Y₂PtTe(112̄0) surface (R3̄m, rhombohedral), 10.2 Å film / HISS / theoretical band gap 0.00 eV
PbSbO₂I(110) surface (P2₁/m, monoclinic), 11.0 Å film / r2SCAN / theoretical band gap 2.69 eV [experiment: bulk PbSbO2I (alloy, I4/mmm): band gap = 2.48 eV (UV/Vis diffuse reflectance)]
TaPt₂S₃Se₃ (Cm, monoclinic), isolated sheet, 2 layers / rev-vdW-DF2 / theoretical band gap 0.00 eV
V₂Pt₃(110) surface (I4/mmm, tetragonal), 7.6 Å film / HSE06 / theoretical band gap 0.00 eV
BaCa₃Pd(100) surface (I4mm, tetragonal), 8.6 Å film / HSE06 / theoretical band gap 0.00 eV
NbPtS₂Se₂ (Pm, monoclinic) / r2SCAN+D3(BJ) / theoretical band gap 0.00 eV
Pt4Ni3Ga (I4/mmm) / PBEsol+DMFT / theoretical band gap 0.00 eV
La₂Sb(101) surface (P4/nmm, tetragonal), 4.1 Å film / HSE03 / theoretical band gap 0.00 eV [experiment: bulk La2Sb (I4/mmm): band gap = 0 eV (a metal, no gap)]
MnFe₂Co₈Ni(010) surface (Cmm2, orthorhombic), 15.7 Å film / HSE12 / theoretical band gap 0.00 eV
V₅Al₄(110) surface (I4/mmm, tetragonal), 18.4 Å film / HSE06 / theoretical band gap 0.00 eV
Mg₂Al₂Se₃Te₂ (P3̄m1, trigonal), isolated sheet, 1 layer / HSE06+D3 / theoretical band gap 2.83 eV
Zr₂VCo₂Cu (C2/m, monoclinic) / HSE06 / theoretical band gap 0.00 eV
Hf2CSb (R-3m), (11-20) surface, 10.1 Å film / HSE06 / theoretical band gap 0.00 eV
Sc2AsS (R-3m), (11-20) surface, 9.3 Å film / PBEsol / theoretical band gap 0.00 eV
La₄In₃(112̄0) surface (R3̄, rhombohedral), 14.6 Å film / HSE06 / theoretical band gap 0.00 eV
Pt3Ge2Si2 (C2/m) / r2SCAN+SOC / theoretical band gap 0.00 eV
V₁₄PdIr (Pm3̄m, cubic) / LDA / theoretical band gap 0.00 eV
RuRh2Ga3 (P-3m1), (10-10) surface, 3.7 Å film / r2SCAN / theoretical band gap 0.00 eV
Zr4VCN4 (I4mm) / HSE06 / theoretical band gap 0.00 eV
BaMg₂S₃ (Immm, orthorhombic) / HSEsol / theoretical band gap 2.81 eV
Cu₂InAlS₂Se₂ (C2, monoclinic) / HSE06 / theoretical band gap 1.83 eV
MnIr₂Ni₆(100) surface (P1̄, triclinic), 8.6 Å film / HSE06 (remark: not the ground state) / theoretical band gap 0.00 eV
Cs2ZrCl6 (Fm-3m), (110) surface, 14.6 Å film / HSEsol / theoretical band gap 4.97 eV [experiment: Cs2ZrCl6 (Fm-3m): optical gap = 4.77 eV (nanostructure, UV-visible absorption onset)]
V₂Fe₃Pt₃ (C222, orthorhombic) / PBEsol+DMFT / theoretical band gap 0.00 eV